First-principles data

| compound | symmetry | case | experiment | functional | theoretical band gap [eV] |
|---|---|---|---|---|---|
| beta-beryllium monoxide | - | +2.4% isotropic strain within the (001) plane | unstrained BeO (wurtzite, P63mc): band gap 10.6 eV | r²SCAN+rVV10 | 7.68 |
| AgIn2NaS2Te2 | C2 | - | - | hybrid DFT (HSE06) | 1.76 |
| Al3BN4 | R3m | - | - | hybrid DFT (HSE06) | 4.23 |
| Ba2AuAs | R-3m | on the lattice of Ba2AuP | - | hybrid DFT (HSE06) | 1.08 |